Simulation summary

At the BEEF-vdW level, Pd substituting for Cu in Hf3Co2Cu in P4/mmm (1 in 4) (remark: doubtful: it includes the strain energy of another functional's geometry) shows a substitutional energy of -1.05 eV.
At the LDA level, the (11-20) Co4ZnGa3 surface in R-3m (10.0 Å thick film) (remark: doubtful: it includes the strain energy of another functional's geometry) shows a specific surface energy of 2.13 J m⁻².
According to PBEsol, the (0 0 1) LaFeSi2 surface in Cmcm (4.0 Å thick film) has a nearest-neighbor distance averaged over all atoms of 2.399 angstrom, a vertical distance between the film's topmost and bottommost nuclei of 2.140 angstrom and a minimum distance between any two atoms of 2.282 angstrom.
At the r²SCAN level, a neutral vacancy on the Ni sublattice (V_{Ni}) in Co4Ni3 in P6_3/m (28-atom simulation cell) (remark: doubtful) shows a total magnetic moment per cell of 37.32 μB.
According to HSE06, the (1 1 0) ZrPbO4 surface in I4_1/a (5.5 Å thick film) has a nearest-neighbor distance averaged over all atoms of 2.025 angstrom, a vertical distance between the film's topmost and bottommost nuclei of 4.795 angstrom and a minimum distance between any two atoms of 1.916 angstrom.
According to PET-OMAD-S (machine-learned potential), a Si substitutional on vanadium (Si_{V}) in L12 VRh3 (1 in every 8 substituted) has a substitutional energy of -0.46 eV.
At the HSE06 level, the (11-20) Sc4InGaN2 surface in P-6m2 (8.0 Å thick film) shows a work function of 2.92 eV.
At the PBEsol level, a (100)-oriented slab of MnCoSn4 (about 10 Å thick, with lead in place of the outermost tin) shows a density of states N(E) averaged over approximately E_F ± 0.2 eV of 0.767 states/eV per atom, a spin polarisation near the Fermi level of -19.47 % and a largest local magnetic moment (spin contribution) of 3.146 μB.
At the PBEsol level, the (1 1 0) SrCuMnSe3 surface in Cmcm (11.2 Å thick film) shows a net magnetic moment μ of 0.67 μB per atom.
According to PBEsol, the (010) surface of Ti3MoCo2Si3 in Amm2 (10.7 Å film) has a density of states N(E) averaged over approximately E_F ± 0.2 eV of 0.822 states/eV per atom.
At the PBEsol level, a (0001)-oriented slab of RhPd (t_film ≈ 9 Å, surface ∥ parent {0001}_hex, Ni replacing the outermost Pd) shows a net magnetic moment μ of 0.45 μB per atom.
At the SevenNet-0+D3(BJ) (machine-learned potential) level, CsRb3Li4Si2O8 in P1 shows a shear modulus (VRH average) of 23.47 GPa, an isotropic Young's modulus in the Voigt–Reuss–Hill (VRH) scheme of 60.66 GPa, a highest phonon frequency at q = 0 for the cell used in the calculation of 939.1 cm^-1, a mixing enthalpy with respect to P-1 Rb2Li2SiO4 and P-1 Cs2Li2SiO4 of -1.116 meV per atom, a Voigt-Reuss-Hill Poisson ratio ν_VRH of 0.292 and a v_L (polycrystal) of 4.589 km s⁻¹.
At the PBEsol level, the (1 1 0) Co3GaAl2 surface in P4/mmm (8.0 Å thick film) shows a density of states N(E) averaged over approximately E_F ± 0.2 eV of 0.766 states/eV per atom.
As measured, TiFe2Si (full Heusler L2_1, Fm-3m) has a band gap of 0.4 eV (film, 300 K, optical absorption). According to WC, L21 TiFe2Si has a calculated electronic band gap of 0.36 eV.
According to r²SCAN, LaAuInGa2 in Imm2 has a density of states N(E) averaged over approximately E_F ± 0.2 eV of 0.268 states/eV per atom.
At the HISS level, CsCaHCl2 in P4/mmm shows a shear modulus (VRH average) of 16.53 GPa, an isotropic Young's modulus in the Voigt–Reuss–Hill (VRH) scheme of 41.12 GPa, a C11 of 60.83 GPa, a C12 of 10.45 GPa, a C13 of 13.52 GPa and a C33 of 45.57 GPa.